Ca1 Cu1 Ga1 P2 (#156)
functional: HSE06 hybrid DFT
calculated least direct gap: 0.08 eV

Cs1 Cu1 Se2 Te1 Zr1 (#63)
functional: r2SCAN+rVV10
magnetic moment: 0.00 μB per atom

OsO2F (C2)
functional: r2SCAN+rVV10
lead of parallel spins over the best other order: -65 meV per magnetic atom

C7 F2 Ta7 Ti4 (#156)
functional: r2SCAN+rVV10
depth of a free layer's highest filled level below the vacuum's: 4.34 eV
step in the vacuum level across a free layer: 0.18 eV
calculated excess of a free layer's band gap over the crystal's: 0.00 eV
net moment of a free layer: 0 μB per nm²
exfoliation energy: 26.1 meV/Å²

K2RhAs2 (Cmcm)
functional: DFT (PBEsol)
density: 4.17 g/cm³
states at Fermi level: 0.64 per eV per atom

sodium tetrachlorocobaltate (#62)
functional: a test of r2SCAN+rVV10's magnetic order (no splitting calculated)
mean altermagnetic splitting in HSE06: 0.000 eV

cubic perovskite lanthanum chromium oxide
functional: r2SCAN+U
volume: 11.6 Å³ per atom
experimental value: volume 11.86 Å³/atom (diffraction)

Ba1 Co2 O8 P2 (#147)
functional: r2SCAN+U
largest atomic moment: 2.50 μB
magnetisation: 0.00 T
lead of parallel spins over the best other order: -2 meV per magnetic atom

CeMg8C (P4/nmm)
functional: r2SCAN meta-GGA
calculated band gap: 0.00 eV

Ca2BiO4 (Pbam)
functional: PET-MAD, harmonic (on a structure that the potential relaxed and DFT didn't)
lowest optical phonon at Γ (negative if imaginary) by a learned potential: 71 cm⁻¹
highest phonon at Γ without the LO shift by a learned potential: 486 cm⁻¹
lowest phonon among the waves that double the cell (negative if imaginary) by a learned potential: -431 cm⁻¹
most imaginary phonon (negative, or 0 if there is none) by a learned potential: -431 cm⁻¹
top of the phonon spectrum by a learned potential: 500 cm⁻¹

scandium phosphide (#216)
functional: r2SCAN meta-GGA
volume: 26.0 Å³ per atom
experimental value: ScP (Fm-3m): volume 18.74 Å³/atom (diffraction)

H6 K3 Re1 (#225)
functional: r2SCAN meta-GGA
volume: 15.6 Å³ per atom